tetragonal ordered W0.75Mo0.25Se3 (P4), under an applied pressure of 2 GPa; GFN1-xTB (tight binding); calculated smallest direct gap 0.384 eV
tetragonal CaPbTi2O6 (P4mm); DFT (PBE); energy relative to the I4mm structure -2.27 meV/atom
trigonal GaGe2BiSe5 (P3m1); DFT (PBE); calculated band gap 0.00 eV
epsilon-Cu3Sn (Pmmn), (001) plane strained biaxially by +3.6%; DFT (PBEsol); volume 14.2 Å³ per atom; vs expt.: unstrained Cu3Sn (Pmmn): volume 14.05 Å³/atom (diffraction)